{"compound": "TaMn3", "space_group": "No. 225", "system": "(221) surface plane", "method": "r²SCAN", "work function [eV]": 3.89}
{"compound": "ordered Hf0.5Zr4.5In", "space_group": "No. 123", "method": "r²SCAN", "bulk modulus [GPa]": 98}
{"compound": "Be2Sn2As3P", "space_group": "No. 5", "method": "r²SCANh", "formation energy [eV per atom]": -0.27}
{"compound": "ditantalum boride (Ta2B)", "space_group": "No. 140", "system": "(103) surface plane", "method": "r²SCAN", "work function [eV]": 4.03}
{"compound": "CaAgAs", "space_group": "No. 62", "method": "r²SCAN", "lattice thermal conductivity along a at 300 K by the Boltzmann equation in r2SCAN [W/(m K)]": 1.00, "lattice thermal conductivity along b at 300 K by the Boltzmann equation in r2SCAN [W/(m K)]": 1.34, "lattice thermal conductivity along c at 300 K by the Boltzmann equation in r2SCAN [W/(m K)]": 1.04, "free path beyond which half of the heat is carried at 300 K by the Boltzmann equation in r2SCAN [nm]": 28.9, "mean lattice thermal conductivity with one isotope of each element at 300 K by the Boltzmann equation in r2SCAN [W/(m K)]": 1.13, "share of the heat-carrying phonons' scattering that is by four-phonon collisions at 300 K by the Boltzmann equation in r2SCAN [%]": 12.0}
{"compound": "Sc4Bi3Se", "space_group": "No. 166", "method": "r²SCAN, with independent particles", "film's extinction coefficient k at 248 nm": 1.99, "film's refractive index n at 248 nm": 2.09}
{"compound": "Zr6MnTe2", "space_group": "P-62m", "method": "r²SCAN", "density [g/cm³]": 7.32, "energy above competing phases [meV/atom]": -10, "cohesive energy [eV/atom]": 5.20, "states at Fermi level [per eV per atom]": 0.59}
{"compound": "LaYO2(O2)", "space_group": "No. 8", "method": "phonons at Γ and the response to a field (r²SCAN)", "static permittivity, as AMSET was given it": 14.3, "polar phonon's effective energy [meV]": 62}
{"compound": "Be3N2", "space_group": "Ia-3", "method": "HSE06", "computed band gap [eV]": 4.57, "experiment": "Be3N2 (Ia-3): band gap 3.8 eV (film, ellipsometry)"}
{"compound": "Zr5Sn3O", "space_group": "No. 193", "system": "no spin", "method": "r²SCAN", "formation energy [eV per atom]": -1.14}
{"compound": "GeSiTe3", "space_group": "No. 146", "method": "rev-vdW-DF2", "magnetic moment [μB per atom]": 0.00}
{"compound": "Ce6WO12", "space_group": "No. 148", "method": "r²SCAN", "remark": "the magnetic order is undecided", "largest atomic moment [μB]": 0.82, "magnetisation [T]": 0.24, "lead of parallel spins over the best other order [meV per magnetic atom]": 3}
{"compound": "zirconium digermanide (ZrGe2)", "space_group": "No. 63", "system": "(001) surface plane", "method": "r²SCAN", "work function [eV]": 4.25}
{"compound": "Ba2Ca2P2O", "space_group": "No. 139", "method": "r²SCAN+rVV10", "magnetic moment [μB per atom]": 0.00}
{"compound": "MgPd2Pt5", "space_group": "No. 139", "method": "r²SCAN+rVV10", "density [g/cm³]": 16.87, "energy above competing phases [meV/atom]": -11, "cohesive energy [eV/atom]": 5.50, "states at Fermi level [per eV per atom]": 0.83}
{"compound": "ZrGe2O6", "space_group": "No. 162", "method": "the Bethe-Salpeter equation (on r²SCAN's bands, from G0W0's gap)", "computed photon energy of the first bright exciton (counted from G0W0's gap) [eV]": 5.42}